Q: What does DFT-r2SCAN give for Zr2P2O (C2/m)?
A: The minimum distance from O to its nearest neighbors is 2.052 Å and the maximum first-shell O–neighbour separation r_max is 2.135 Å.

Task: estimate the DFT-PBEsol result for Mg2STe (R3m).
Answer: formation enthalpy -1.1 eV atom⁻¹

Q: What does DFT-r2SCAN give for BaZnO2 (Cmcm)?
A: The average volume per atom is 16 Å^3/atom.
In the lab, BaZnO2 (P3121) shows a volume of 17.00 Å³/atom (diffraction).

Task: estimate the optB86b-vdW result for Ti6Al3CN2 (Cm).
Answer: theoretical VBM–CBM gap 0.0 eV

Q: What does AK13 give for β-GaS (+2.25% uniaxial strain along [0001])?
A: The theoretical minimum direct band gap is 3.188 eV.
In the lab, unstrained GaS (P63/mmc) shows a smallest direct gap of 3.05 eV.

Task: estimate the DFT-r2SCAN result for Zr6MoW3 (Amm2).
Answer: electronic DOS in a window of about ±0.2 eV centered on the Fermi energy 1.373 states/eV per atom

Q: What does DFT-r2SCAN give for Ag2HgGeSe2Te2 (Fmm2) (-3% uniaxial strain along [100]) (remark: without LO-TO splitting)?
A: The highest Γ-point phonon frequency is 247 cm⁻¹.

Q: What does PET-OMat-S (machine-learned potential) give for Ti3Pt3Ge2Si (P3m1) (remark: without LO-TO splitting)?
A: The highest Γ-point phonon frequency is 322 cm⁻¹.

Task: estimate the DFT (LDA) result for TiCoAl (I4mm).
Answer: C13 135.8 GPa, C33 207.9 GPa, C44 100.5 GPa, Poisson's ratio (Voigt–Reuss–Hill average) 0.297, longitudinal sound velocity v_l (polycrystalline) 6.823 km/s and polycrystalline transverse sound velocity 3.668 km/s

Task: estimate the MACE-MPA-0 (machine-learned potential) result for EuIrGe2 (R-3m) (remark: without LO-TO splitting).
Answer: highest Γ-point phonon frequency 185 cm⁻¹

Q: What does SevenNet-0+D3(BJ) (machine-learned potential) give for CsAg2Cl3 (Immm)?
A: The average volume per atom is 28 Å^3/atom.

Q: What does DFT-r2SCAN give for GeSi2 (I41/amd) (+2.4% biaxial strain in the (001) plane, other dimensions held)?
A: The strain-induced change in total energy is 14.84 meV per atom and the average in-plane stress (σ_xx + σ_yy)/2 (tensile > 0) is 4.588 GPa.

Q: What does DFT-HSE06 give for stannite-type Cu2HgSnTe4?
A: The average volume per atom is 30 Å^3/atom.

Q: What does DFT-PBEsol give for CaNi2Ge2 (I4/mmm)?
A: The ρ_ab (phonon-limited, 300 K) is 18.68 micro-ohm cm, the phonon-limited resistivity along the c axis at 300 K is 15.61 micro-ohm cm, the dimensionless electron–phonon coupling λ_el-ph is 0.410 and the electronic MFP λ_e (T = 300 K) is 6.079 nm.

Q: What does DFT-r2SCAN give for Nb2TaMo4 (R3m)?
A: The calculated density is 10.78 g/cm³, the average distance from each atom to its closest neighbor is 2.740 Å, the unit-cell edge length a is 4.532 Å, the c is 19.50 Å and the mean distance between the tantalum site and the 8 closest atoms is 2.796 Å.

Q: What does DFT-HSE06 give for Li2MgBr4 (Cmmm)?
A: The average volume per atom is 24 Å^3/atom.

Q: What does PBEsol+SOC give for SnGeSe4 (C2) (-3% uniaxial strain along [100])?
A: The theoretical VBM–CBM gap is 1.4 eV.

Q: What does r2SCAN+D3(BJ)-ATM give for Li6OTe2 (P-3m1)?
A: The total (electronic + ionic) dielectric constant is 16.

Q: What does rVV10 give for PbGeTe3 (P-31m)?
A: The formation enthalpy is -0.1 eV atom⁻¹.

Q: What does DD-r2SCANH give for Sc4In3N7 (R3m) (-4.5% uniaxial strain along [0001])?
A: The theoretical VBM–CBM gap is 2.0 eV.

Q: What does DFT-r2SCAN give for RbNaAuBi (Ama2)?
A: The unit-cell edge length a is 6.748 Å, the unit-cell parameter b is 7.602 Å, the c is 10.60 Å, the calculated density is 6.281 g/cm³ and the average distance from each atom to its closest neighbor is 3.060 Å.

Q: What does PET-MAD-S 1.6 (machine-learned potential) give for CdZn3Se2Te2 (Pm) (-1.2% biaxial strain in the (010) plane)?
A: The strain-induced change in total energy is 2.483 meV per atom and the average in-plane stress (σ_xx + σ_yy)/2 (tensile > 0) is -1.185 GPa.

Q: What does optB88-vdW give for Pt5S3Se5Te2 (P3m1) (at 6 GPa)?
A: The theoretical VBM–CBM gap is 0.0 eV.

Task: estimate the HSE12s result for Ge3Si5 (R3m) (-1.6% uniaxial strain along [0001]).
Answer: average volume per atom 21 Å^3/atom